Calculated properties

When K3NaSn3Se8 [P4/nbm, No. 125] is calculated with HSE06, the formation energy is -0.87 eV per atom. When 2D layered perovskite Cs3Sb2I9 (structure relaxed with r2SCAN+rVV10) is calculated with r2SCAN0, the calculated smallest direct gap is 2.56 eV. We ran HSEsol on CsIO3 [R3m, No. 160] and found that its calculated band gap is 4.20 eV. When it is measured, the band gap is 4.2 eV (powder). We ran r2SCAN+U with independent particles and r2SCAN+U's gap, at long wavelengths on Cr2O3 [R-3c, No. 167] (after r2SCAN+U structural relaxation) and found that its refractive index is 2.44 and its optical anisotropy Δn is 0.0409. As measured, it has a refractive index of 2.5 (at 589.3 nm, 293 K).